Calculations on CsBa2TlI6 (R3, rhombohedral) with LDA (remark: doubtful: it includes the strain energy of another functional's geometry) yield an E_f of -1.73 eV per atom.

With optB86b-vdW, we obtain for ilmenite-type sodium manganese trichloride ((11-20)-plane biaxial strain: +3%, cell clamped out of plane) a net magnetization of 1.00 μ_B/atom.

With PET-MAD-S 1.6 (machine-learned potential), we obtain for La2AlTe (Cmcm, orthorhombic) (in the unit cell of La2InTe) (remark: without LO-TO splitting) a maximum zone-center phonon frequency (no LO-TO splitting) of 202 1/cm.

With revTPSS, we obtain for Sr2BN2I (R-3m, rhombohedral) a mean atomic volume of 23.5 Å³ per atom. In the lab, Sr2BN2I (P21/m) shows a volume of 23.97 Å³/atom (diffraction).

With HSE06, we obtain for half-Heusler TiPtGe (F-43m) (-1.6% biaxial strain in the (001) plane) a calculated bandgap energy of 1.59 eV.

With AM05, we obtain for Ti3Ga (Cmcm, orthorhombic) (in the unit cell of Ti3Si) (remark: doubtful: the average over energy may be far from the value at the Fermi level itself, and can even change the other way) a density of states N(E) averaged over approximately EF ± 0.2 eV of 0.919 states/eV per atom.

With PBEsol, we obtain for ordered Ga0.2Al0.8P (I-4, tetragonal) an E_f of -0.54 eV per atom.

With PBEsol+SOC, we obtain for MgSiSe3 (R-3, rhombohedral) an E_f of -0.64 eV per atom.

With HISS+SOC, we obtain for MoCu4Al (Cmmm, orthorhombic) a density of states N(E) averaged over approximately EF ± 0.2 eV of 0.338 states/eV per atom.

With vdW-DF-cx, we obtain for CsNbO3 (P4mm) a mean atomic volume of 17.6 Å³ per atom. Experiment gives CsNbO3 (P21/c) a volume of 18.67 Å³/atom (diffraction).

Calculations on Al2WO6 (P-31m, trigonal) ((0001)-plane biaxial strain: -3.6%, cell clamped out of plane) with PBEsol yield a calculated smallest direct gap of 3.139 eV.

Calculations on AuAgCl6 (R-3, rhombohedral) with WC yield a lowest Γ-point phonon frequency excluding acoustic modes (imaginary reported as negative) of 46.61 1/cm.